Computed values

Within DFT (LDA), the (10-10) surface of Pb6STe5 (P-3m1) (3.9 Å film) (remark: doubtful: it includes the strain energy of another functional's geometry) is found to have a surface energy of 0.60 J/m².
Within DFT-PBEsol, neutral Va(W) (next to 4 Mo and 4 W) in ordered W0.75Mo0.25 (P4/mmm) (cell size N_atoms = 32) is found to have a density of states within about 0.4 eV of the Fermi level of 0.515 states/eV per atom.
Within DFT-r2SCAN, a (110)-oriented surface of MgVCo2 (P4/mmm) (6.1 Å thick) (remark: doubtful) is found to have a surface energy of 2.14 J/m².
Within MACE-MPA-0 (machine-learned potential), the (10-11) surface of Y2Ga3Al3 (R-3m) (10.4 Å film) is found to have a surface energy of 1.00 J/m².
InGaNb2O8 (P2) was studied in DFT-PBEsol, where its mean electronic relative permittivity equals 5.394 and its long-wavelength refractive index (mean over directions) equals 2.323.
Neutral Va(Ag) in KAg3CdC6N6 (P312) (cell size N_atoms = 34) was studied in DFT-PBEsol, where its net spin moment of the cell equals 1 μB and its largest spin moment on one atom equals 0.174 μB.
A neutral S vacancy (site 1 of 4) in TiPtS4 (P-3m1) (36-atom cell, from the pure elements) was studied in PET-MAD-S 1.6+D3(BJ) (machine-learned potential), where its formation energy equals 2.27 eV.
Within PET-MAD-S 1.6 (machine-learned potential), Sb substituting for Bi (next to 4 Bi and 4 La) in LaGaBi2 (P6/mmm) (1 in 24) is found to have a substitution energy of -0.14 eV.
A (100)-oriented surface of Ru2CoAl3 (P4/nmm) (6.2 Å thick) was studied in DFT-r2SCAN, where its density of states within about 0.2 eV of the Fermi level equals 0.708 states/eV per atom, its spin polarisation near the Fermi level equals -34.16 % and its largest spin moment on one atom equals 1.262 μB.
Within DFT-PBEsol, neutral Va(Ti) in Ti3In (Pm-3m) (in the indium-rich limit, using a cell of 32 atoms) is found to have a formation energy of 1.75 eV.
Mo2RuTe4 (P-1) was studied in DFT-PBEsol, where its formation energy equals -0.32 eV per atom.
Within Stillinger-Weber (force field), Zn4STe2Se (Pm) is found to have a volume of 24.9 Å³ per atom.
Within r²SCAN+D3(BJ), Zn6SiGe2O12 (P1) is found to have a formation energy of -1.92 eV per atom.
Y9Al3S2O (P-3m1) was studied in SevenNet-0 (machine-learned potential) (remark: doubtful: the cell and its end members may not have kept one structure), where its energy of mixing from Y3AlO and Y3AlS in the Pm-3m structure equals -6.258 meV/atom.
A (100)-oriented surface of TiMoAl2 (Imm2) (12.2 Å thick) was studied in DFT-PBEsol, where its surface energy equals 2.23 J/m².
Within DFT-HSE06, a (110)-oriented surface of Ag7Cu (P4/mmm) (4.0 Å thick) (remark: doubtful: it includes the strain energy of another functional's geometry) is found to have a surface energy of 0.90 J/m².
Within DFT-HSE06, a (110)-oriented surface of VPd (Pnma) (3.9 Å thick) is found to have a computed band gap of 0.00 eV.
Mo(Fe) (next to 2 Fe and 6 Si) in diiron silicide (Fe2Si) (P-3m1) (site fraction 1/24) was studied in DFT-r2SCAN (remark: doubtful: the cells may be in different spin or electronic states, so their differences needn't come from the stated change), where its lattice constant a equals 3.986 Å, its lattice constant c equals 4.927 Å, its mean distance from the doped site to its 8 nearest neighbours equals 2.542 Å and its change in volume per atom equals 6.416 %.
Within optB86b-vdW, LaYIrGa (Amm2) is found to have a density of states within about 0.2 eV of the Fermi level of 0.825 states/eV per atom and a mean Fermi velocity of 3.157 10⁵ m/s.
Si(Al) (12-fold site) in IrCuAl2 (Cmme) (site fraction 1/24) was studied in DFT-r2SCAN, where its substitution energy equals 1.02 eV.
Within WC, the (001) surface of HfVGe (P4/nmm) (14.4 Å film) is found to have a density of states within about 0.2 eV of the Fermi level of 1.009 states/eV per atom.
Within DFT-HSE06, a (100)-oriented surface of V5Ga3 (I-4m2) (5.5 Å thick) is found to have a computed band gap of 0.00 eV.
A (11-20)-oriented surface of RbCrSe2 (P-3m1) (5.7 Å thick) was studied in DFT-PBEsol, where its work function equals 3.30 eV.
Within r²SCAN+SOC, a (100)-oriented surface of Sc2Ti2Ge2N (I4/mmm) (10.0 Å thick) is found to have a work function of 3.68 eV.
Hg substituting for Ga in HfTi2Ga2 (P4/mbm) (6.25% Hg) was studied in DFT-r2SCAN (remark: doubtful: the cells may differ in a second way, such as a distortion that only some of them made, so their differences needn't come from the stated change), where its lattice constant a equals 7.268 Å, its lattice constant c equals 3.258 Å, its mean distance from the doped site to its 11 nearest neighbours equals 2.896 Å and its change in volume per atom equals 0.758 %.
Within DFT-PBEsol, Ta2Nb4VN7 (P-6m2) is found to have a bulk modulus of 344 GPa.
Neutral Ti(Al) in TiNiAl2 (P4/mmm) (cell size N_atoms = 32) was studied in DFT-PBEsol, where its density of states within about 0.4 eV of the Fermi level equals 0.621 states/eV per atom.
Within r²SCAN+SOC, Heusler ZrCu2In is found to have a volume of 16.3 Å³ per atom. Measurements on it find a volume of 16.15 Å³/atom (diffraction).
Zn substituting for B in a sheet of UB2O6 (1 in 6) was studied in DFT-HSE06 (remark: doubtful), where its electron affinity equals 7.79 eV.
Zn(Au) in BaAu (Pnma) (site fraction 1/16) was studied in DFT-HSE06, where its substitution energy equals 1.04 eV.
Within DFT (LDA), HfTaMn2 (P4/mmm) is found to have a density of states within about 0.2 eV of the Fermi level of 0.871 states/eV per atom, a mean Fermi velocity of 3.413 10⁵ m/s and a largest spin moment on one atom of 0.001 μB.
A (100)-oriented surface of CaPtPdGa2 (P4/nmm) (8.2 Å thick) was studied in HISS, where its density of states within about 0.2 eV of the Fermi level equals 0.347 states/eV per atom.